First-principles data

compound; space group; method; calculated energy gap [eV]; measured
trigonal H₂CdO₂; P3̄m1; HSE06@PBE; 3.22; H2CdO2 (P-3m1): band gap = 4.45 eV (nanostructure, 40 nm, optical absorption)